Formula  Space group  System  Theory  Remark  Theoretical electronic band gap [eV]  experiment
Ba3TaNbCrO9  P3m1  -  HSE06  -  0.00  -
yttrium zirconium antimonide (Y5ZrSb6)  C2/m  -  HSE06  -  0.00  -
magnesium platinum palladium boride (Mg2Pt4Pd2B)  -  (101)-oriented film, about 9 Å thick ({111} on the underlying cubic axes), with Ag for the outermost Mg  HSE06  -  0.00  -
intermetallic Ti3RhZn2  P4mm  (110) surface plane, 6.6 Å film  HSE06  -  0.00  -
TbAgTe2  P-421m  (001) surface, 9.4 Å film  HSE06  not the ground state; doubtful  2.21  -
intermetallic RhCo2Pt  I-4m2  (100) surface plane, 5.5 Å film  HSE06  -  0.00  -
vanadium platinum silicide (VPt2Si3)  P-4m2  -  optPBE-vdW  -  0.00  -
zircon ScVO4  -  -  PBEsol  -  2.57  optical gap = 3.49 eV (77 K, lowest band of the luminescence excitation spectrum)
cerium titanium germanide (CeTiGe)  I4/mmm  -  r2SCAN  -  0.00  CeTiGe (P4/nmm): band gap = 0 eV (a metal, no gap)
hexagonal LaH3O3  -  (0001) surface plane, 5.7 Å film  evGW0@r²SCAN  doubtful  7.28  -
KCaBrI2  P2_1/m  (010) surface plane, 4.6 Å film  r2SCAN  -  4.68  -
intermetallic TiAu4  I4/m  -  HSE06  -  0.00  -
titanium chloride (TiCl2)  Fmm2  atomically thin sheet, 4 layers  rev-vdW-DF2  -  0.80  -
intermetallic Pd7Cu5  -  (100)-oriented film, about 7 Å thick ({10-10} on the underlying hexagonal axes), with Ni for the outermost Cu  HSE06  -  0.00  -
L12 Fe3Ni  -  (111) surface plane, 8.0 Å film  WC  -  0.00  -
SiSn  C2  -  PBEsol  -  0.15  -
potassium palladium hydride (KPdH)  Cmcm  (100) surface plane, 8.2 Å film  r2SCAN  -  0.67  -
RbO2F2  C2/m  (100) surface plane, 10.0 Å film  HSE06  -  0.00  -
Ca2ScPd3  -  (101) film, about 10 Å thick (on the ordered crystal's own axes), with Li for the outermost Ca  HSE06  -  0.00  -
dysprosium niobium oxide (DyNbO4)  C2/c  -  HSE06  -  5.05  band gap = 4.9 eV (monoclinic fergusonite, powder, 300 K, diffuse reflectance)
Cs5HBr4  I4/mmm  (001) surface plane, 17.6 Å film  HSE06  -  3.55  -
CsIBr2  R-3m  -  PBEsol  -  1.77  -
intermetallic FeZn2  I4_1/amd  (001) surface plane, 21.8 Å film  HSE06  -  0.00  -
CaS2O6  R3  -  HSE06+D3  -  7.27  -
Sc2NO  C2/c  (001) surface plane, 6.7 Å film  HSE06  -  0.00  -
Fe2CoAl  F-43m  (110) surface, 9.9 Å film  HSE06  -  0.00  -
Pd3Sn  I4/mmm  -  HSE06  -  0.00  -
intermetallic MgPtGa3  I4mm  (100) surface plane, 3.8 Å film  PBEsol  -  0.00  -
vanadium selenide (V2Se)  P4/nmm  atomically thin sheet, 3 layers  HISS+SOC  -  0.00  -
NaAcPb2S4  I-4m2  -  HSE06  -  1.65  -
intermetallic V5W4Cr  P4/mmm  (110) surface plane, 4.3 Å film  PBEsol  -  0.00  -
SrSiO3  R-3m  -  HSE06  -  6.45  -